DFT results

HISS gives a (110)-oriented film of Ir4Rh4Ni (about 11 Å thick (on the ordered crystal's own axes)) a calculated band gap of 0.0 eV.
GGA-PBEsol gives a two-dimensional crystal of InGaTe2 a calculated widest gap near the Fermi level of 1.363 eV and a calculated gap between filled and empty levels of 1.363 eV.
HISS predicts that I_Cl in a sheet of ScOCl (1 in 8) has a calculated widest gap near the Fermi level of 5.248 eV and a calculated gap between filled and empty levels of 5.248 eV.
GGA-PBEsol predicts that TiMo3 (Fm-3m, #225) has a volume of 15 Å³ per atom.
HSE12 gives C_Se (site 1 of 2) in ε-InSe (1 in 16) (remark: doubtful) a calculated widest gap near the Fermi level of 0.813 eV. As measured, undoped InSe (P-6m2) has a band gap of 1.31 eV (4 K, near-band-edge photoluminescence peak).
PBEsol+DMFT predicts that Ru_Fe (next to 4 Cr and 4 Fe) in VCrFe2 (F-43m, #216) (25% Ru) has a largest lasting moment of a d shell in the paramagnet of 1.676 μB and a largest instantaneous moment of a d shell of 2.280 μB.
r²SCAN predicts that Si_Cu⁰ in Sr2Ir2CuSi3 (Amm2, #38) (32-atom cell) has a density of states within about 0.4 eV of the Fermi level of 0.348 states/eV per atom.
HSE predicts that Sc2ZrN2(11-20) (R-3m, #166) (6.4 Å film) has a density of states within about 0.2 eV of the Fermi level of 0.377 states/eV per atom.